First-principles data

Formula	Space group	Case	Theory	Remark	Result	measured
ordered TiGe0.4Si0.6	P2/m	P = 4.5 GPa	DFT-r2SCAN	-	d_max from Ge to its first coordination shell 2.828 Å; volumetric strain -3.006 %	-
In6P3NSb2	P3m1	-	DFT-PBEsol	-	volume per atom 26.4 Å3/atom	-
Ni4AgCu	Amm2	-	vdW-DF-C09	-	N(E) within ~0.2 eV of EF 1.582 states/eV per atom; spin polarization around the Fermi energy -73.69 %; largest atomic spin magnetic moment 0.505 μ_B	-
NiAgPd2Sn2	P3m1	-	DFT-r2SCAN	-	E_form -0.27 eV atom⁻¹	-
BeCd4Te5	I-4	-	DFT-r2SCAN	without LO-TO splitting	highest optical phonon frequency at Γ 404 cm-1	-
HfTiGe	P-62m	[11-20] axis strained by +2%, remaining dimensions unchanged	DFT-PBEsol	-	N(E) within ~0.2 eV of EF 0.500 states/eV per atom; elastic strain energy 5.290 meV atom⁻¹; longitudinal stress in uniaxial tension (+) or compression (−) 4.998 GPa	-
alpha-Li6UO6	-	-	DFT-r2SCAN	-	volume per atom 11.4 Å3/atom	Li6UO6 (R-3m): volume 11.35 Å³/atom (diffraction)
Ag4Pt	R-3m	-	DFT-r2SCAN	-	E_form -0.03 eV atom⁻¹	-
CoFCl	P21/m	↑↑↓↓ spin order	TASK	-	largest atomic spin magnetic moment 2.685 μ_B	-
TiSn4S8Se2	C2/m	-	HSE06+D3(BJ)	-	theoretical E_gap 0.88 eV	-
spinel Ni2GeO4	-	uniaxially strained by +3% along [110]	rigid-ion Morse (force field)	-	volume per atom 10.3 Å3/atom	-
Ba2IrAuCd4	Amm2	-	SevenNet-l3i5 (machine-learned potential)	-	Hill shear modulus 11.90 GPa; isotropic Young's modulus in the Voigt–Reuss–Hill (VRH) scheme 31.67 GPa; Hill-averaged Poisson ratio 0.330; longitudinal acoustic velocity (polycrystalline average) 2.396 km/s; isotropic aggregate VS 1.206 km/s; Debye temperature from elastic wave velocities 132.2 K	-
Zn3CuS4	P-43m	-	DFT-r2SCAN	-	volume per atom 19.0 Å3/atom	-
C4H9PO4S	Pc	-	r2SCAN+rVV10	doubtful	effective mass of electrons 2.94 m0	-
V2W3O12	Pbcn	-	DFT-PBEsol	-	E_form -2.20 eV atom⁻¹	-
CeNiSi	P63/mmc	lattice fixed to that of CeNiGe	DFT-PBEsol	-	mean nearest-neighbor separation 2.610 Å; avg. NN distance at the Si site (3 neighbors) 2.398 Å	-
BaIr2In9	P6/mmm	-	MACE-MPA-0 (machine-learned potential)	-	volume per atom 25.3 Å3/atom	volume 24.16 Å³/atom (293 K, diffraction)
C12H4I4O2S4	P-1	P = 4.5 GPa	r2SCAN+D3(BJ)	-	d_max from S to its first coordination shell 1.715 Å; volumetric strain -16.28 %	-
Os5Ir	Amm2	-	PET-OMat-S (machine-learned potential)	-	B0 373 GPa	-
CoGa2S4	P-3m1	-	rVV10	-	volume per atom 19.7 Å3/atom	-
NbSnPt2S8	C2/m	-	OFR2	-	N(E) within ~0.4 eV of EF 0.211 states/eV per atom	-
W2MoSe3STe2	P1	ordered P1 structure with 38% unlike-atom pairs	HSE06+D3	-	volume per atom 21.5 Å3/atom	-
HgVC4N4S4	I-4	-	vdW-DF-C09	-	largest atomic spin magnetic moment 1.254 μ_B	-
TaTi3Co12	Immm	-	DFT-r2SCAN	doubtful	lattice parameter a 4.982 Å; unit-cell parameter b 7.694 Å; c-axis lattice parameter 9.970 Å; theoretical density 8.967 g/cm^3; mean nearest-neighbor separation 2.478 Å; shortest bond length from Ti to its first coordination sphere 2.469 Å	-
Ruddlesden-Popper Sr2SnO4	I4/mmm	[110] axis strained by -3%, remaining dimensions unchanged	PET-OMAD-S (machine-learned potential)	-	elastic strain energy 8.348 meV atom⁻¹; longitudinal stress in uniaxial tension (+) or compression (−) -6.278 GPa	-
NbO2	I41/amd	+3% biaxial strain in the (001) plane	DFT-PBEsol	-	N(E) within ~0.2 eV of EF 0.320 states/eV per atom; elastic strain energy 41.67 meV atom⁻¹; average in-plane stress (tensile positive) 17.65 GPa	-
Co3Mo3Pt2	Pmm2	-	MACE-MPA-0 (machine-learned potential)	-	volume per atom 13.8 Å3/atom	-
ordered CsRu2As1.5P0.5	Amm2	-	SevenNet-l3i5 (machine-learned potential)	-	E_form -0.48 eV atom⁻¹	-
Si5Ge6C	P3m1	-	GFN1-xTB (tight binding)	-	theoretical E_gap 0.00 eV	-
TiNi5	Cmmm	-	r2SCAN+rVV10	-	volume per atom 11.0 Å3/atom	-
Rh3Ni2	R-3m	-	revTPSS	-	N(E) within ~0.2 eV of EF 1.585 states/eV per atom; spin polarization around the Fermi energy -21.33 %; largest atomic spin magnetic moment 0.664 μ_B	-
ordered Cs1.5Rb0.5PdH2	Amm2	-	DFT-r2SCAN	-	E_form -0.31 eV atom⁻¹	-